DFT results

RbN3 [R-3m]; DFT (r2SCAN); volume 23.6 Å3/atom
ScBN2 [I-42d]; TASK; computed TASK band gap indirectness (E_dir − E_g) 0.03 eV
KAsSe2 [Cc]; hybrid DFT (HSE06); computed band gap 2.49 eV
RbTlTeBr6 [F-43m], start: HSE06; G0W0@HSE06; lowest direct HSE06+G0W0 bandgap 3.61 eV; smallest vertical gap relative to the band gap E_g, both from HSE06-based G₀W₀ 0.37 eV
Mg4Fe3O8 [Immm]; r2SCAN+U; maximum on-site magnetic moment 3.97 μ_B; μ_0M_s 0.47 T; energy by which FM order is favored over the best competing order -93 meV per magnetic atom
Dy2GaGe2 [Immm]; DFT (r2SCAN); crystal density 8.44 g/cm^3; Fermi-level density of states 0.448 per eV per atom
Cs7Fe2F11 [I4/mmm]; constrained RPA (on PBEsol's bands without spin); U_cRPA (frontier d bands) 7.0 eV; Hund's exchange J_H of the frontier d bands from constrained RPA 0.60 eV; cRPA U/W ratio of the frontier d bands 3.90; energy needed to transfer an electron from one ion to another, normalized by its orbitals' broadening from hopping 7.75
BaLu2PtO5 [P4/mbm]; DFT (r2SCAN); volume 13.5 Å3/atom
Ba2ZnO3 [R-3], treated as non-magnetic; r2SCAN+U; volume 18.1 Å3/atom [experimental value: Ba2ZnO3 (C2/c): volume = 17.36 Å³/atom (diffraction)]
RbSnIBr2 [P4/mbm]; hybrid DFT (HSE06); computed minimum direct band gap 0.85 eV
Rb2ZrAs2 [Ibam]; hybrid DFT (HSE06); magnetic moment per atom 0.00 Bohr magnetons per atom
NaCu3S2 [P-42m]; hybrid DFT (HSE06); magnetic moment per atom 0.00 Bohr magnetons per atom
BaHgAsF [P4/nmm]; DFT (r2SCAN); volume 23.4 Å3/atom
BaMg3SiN4 [P-1]; DFT (r2SCAN); crystal density 4.05 g/cm^3; energy above the convex hull of competing phases 61 meV atom⁻¹; atomization energy per atom 4.52 eV/atom
Li7Mn2O9 [Cm]; r2SCAN+U; volume 8.1 Å3/atom
BeFe2(TeO3)4 [I-42d]; r2SCAN+U; maximum on-site magnetic moment 3.78 μ_B; μ_0M_s 0.00 T; energy by which FM order is favored over the best competing order -8 meV per magnetic atom